C4N4S4Cl2 (Pbca): calculated and measured properties

Volume. Calculations give 16.86 Å³/atom with r2SCAN+rVV10. Measurements give 17.42 Å³/atom (293 K, diffraction).